tetragonal ordered Hf0.75Ti0.25O2 [P4/mmm, No. 123] by PBEsol -> theoretical band gap 1.4 eV
trigonal SbGaN2 [P3m1, No. 156] by HSE06 -> theoretical band gap 0.6 eV
ZnTe [F-43m], at 2 GPa by HSE06@PBE -> theoretical band gap 2.1 eV; vs observed: ZnTe (F-43m) at ambient pressure: band gap = 2.26 eV (bulk)
monoclinic LuNbP2I2 [Pm, No. 6] by GW (G0W0@PBE) (remark: doubtful) -> theoretical band gap 1.6 eV
orthorhombic MgZnSiO4 [Imma, No. 74], ε_biax = -1.6% in the (001) plane by PW91 -> theoretical band gap 2.9 eV
monoclinic ordered Cd0.5Zn0.5Cl2 [C2/m, No. 12] by HSE06@PBE -> theoretical band gap 5.0 eV
trigonal BaGeCO [P3m1, No. 156] by r²SCAN+rVV10 -> theoretical band gap 0.0 eV
Ta2O5 [Pmm2], +3% shear strain between [100] and [001] by PBEsol -> theoretical band gap 2.0 eV; vs observed: unstrained Ta2O5 (orthorhombic): band gap = 4.1 eV
cubic ordered Zr0.75Ti0.25O2 [Pm-3m, No. 221] by RPBE -> theoretical band gap 1.7 eV
trigonal MoSTe [P-3m1, No. 164] by GW (G0W0@LDA) -> theoretical band gap 0.6 eV
tetragonal KLiTe [P4/nmm, No. 129], ε_biax = -1.5% in the (001) plane by PBEsol -> theoretical band gap 2.5 eV
hexagonal PbSiC2 [P6_3mc, No. 186] by PBEsol0 -> theoretical band gap 2.4 eV
monoclinic Ni3Cu5 [P2/m, No. 10], ε_biax = -0.75% in the (010) plane by revPBE -> theoretical band gap 0.0 eV
tetragonal ScAuTi2O6 [I-42m, No. 121] by mBJ -> theoretical band gap 1.1 eV
W4S4Se3Te [Pm] by r²SCAN+rVV10 -> theoretical band gap 1.0 eV
hexagonal GST225 [P-3m1, No. 164] by LDA -> theoretical band gap 0.3 eV; vs observed: optical gap = 0.5 eV (hexagonal)
stishovite (SiO2) [P42/mnm] by PBE -> theoretical band gap 4.9 eV; vs observed: optical gap = 8.75 eV (single crystal, 290 K, optical absorption threshold)
orthorhombic Sn3PbSeS3 [Imma, No. 74] by r²SCAN+rVV10+SOC -> theoretical band gap 0.0 eV
rhombohedral Sc2O3 (scandium sesquioxide) [R-3c, No. 167], uniaxial strain ε = +1% along [0001] by HSE06 -> theoretical band gap 6.1 eV; vs observed: unstrained Sc2O3 (Ia-3): band gap = 6.0 eV (approximate)
tetragonal PbSrTi2O6 [P4/mmm, No. 123], same cell size and shape as PbCaTi2O6 by LDA -> theoretical band gap 1.5 eV; vs observed: Pb0.5Sr0.5TiO3 (alloy): optical gap = 3.55 eV (film)
hexagonal YNbSe4 [P-6m2, No. 187] by PBE+D3(BJ) -> theoretical band gap 0.0 eV
trigonal LaScO3 (lanthanum scandium oxide) [P3m1, No. 156] by HSE03 -> theoretical band gap 4.9 eV; vs observed: LaScO3 (Pnma): band gap = 6.0 eV (onset of optical conductivity)
PbSrZr2O6 [P4/mmm] by HSE06@PBE -> theoretical band gap 4.5 eV
wurtzite magnesium telluride by HSE06@PBE -> theoretical band gap 3.1 eV; vs observed: band gap = 3.49 eV (β, wurtzite, direct)
hexagonal VSeS [P-6m2, No. 187], same cell size and shape as WSeS by PBE+D3(BJ) -> theoretical band gap 0.0 eV
tetragonal Pb2ZrSnO6 [I4mm, No. 107] by PBE -> theoretical band gap 2.3 eV
Pt2TaSi [Pmc21] by optB88-vdW -> theoretical band gap 0.0 eV
hexagonal ZnS (zinc monosulfide) [P6_3mc, No. 186], initial symmetry P63mc, configuration 1 by HSE06@PBE -> theoretical band gap 3.2 eV; vs observed: ZnS (phase not stated): band gap = 3.67 eV
orthorhombic Ga6P5As [Pmm2, No. 25], ε_biax = +1.6% in the (100) plane by HSE06@PBE -> theoretical band gap 1.7 eV
orthorhombic Pb2BiNbO6 [Pmm2, No. 25] by MS2 -> theoretical band gap 1.5 eV
rhombohedral MgZnNI [R3m, No. 160], external pressure of 12 GPa by PBE (remark: doubtful: the gap is so narrow that the bands may be crossed or inverted) -> theoretical band gap 0.0 eV
hexagonal Ti3Al (trititanium aluminide) [P6_3/mmc, No. 194] by PBEsol -> theoretical band gap 0.0 eV; vs observed: band gap = 0 eV (metallic, no gap)